Ac1 K1 Te2 in R$\bar{3}$m, no. 166 by DD-r2SCANH with spin-orbit coupling → computed E$_{gap}$ 2.81 eV
LiVO3·H2O in P1 by r2SCAN+rVV10 → computed E$_{gap}$ 2.99 eV
C24 Ca11 Zr1 in C2/m, no. 12 by r2SCANh → computed E$_{gap}$ 0.90 eV
ZrTi11O24 in Cm by HSE → computed E$_{gap}$ 4.44 eV
Pt21As8 in Fm-3m by r2SCAN+rVV10 → computed E$_{gap}$ 0.00 eV
Mo1 S2 Se2 W1 in P$\bar{6}$m2, no. 187 by r2SCAN+rVV10 → computed E$_{gap}$ 0.90 eV; vs observed: Mo1 S2 Se2 W1 (alloy, P63/mmc): optical gap 1.74 eV (nanostructure, UV-Vis absorbance)
Hg2ScIn3Sn2S12 in C2/m by HSE → computed E$_{gap}$ 1.62 eV
In2SbAs in I-42d by HSE → computed E$_{gap}$ 0.32 eV; vs observed: InAs0.50Sb0.50 (alloy, zinc blende, F-43m): band gap 0.11 eV (film, 5 K, magneto-infrared transmission)
Co4 Fe3 V1 in Im$\bar{3}$m, no. 229 by r²SCAN → computed E$_{gap}$ 0.00 eV
Ag3 Cs4 Li1 S2 Te2 in P2, no. 3 by HSE06+D3 → computed E$_{gap}$ 2.09 eV
Y3InSe5 in P21/m by HSE → computed E$_{gap}$ 1.42 eV
In2 S4 Sr1 in Cccm, no. 66 by HSE → computed E$_{gap}$ 3.26 eV
CsSi21As3 in Cmmm, no spin by r²SCAN → computed E$_{gap}$ 0.82 eV
Sr2TiVO6 in I4/mmm by r2SCAN+U → computed E$_{gap}$ 0.55 eV
Ca3 Cd1 S4 in Pm$\bar{3}$m, no. 221 by HSE → computed E$_{gap}$ 1.18 eV
Gd1 Hf1 O28 Si8 Y6 in P1, no. 1 by HSE → computed E$_{gap}$ 1.20 eV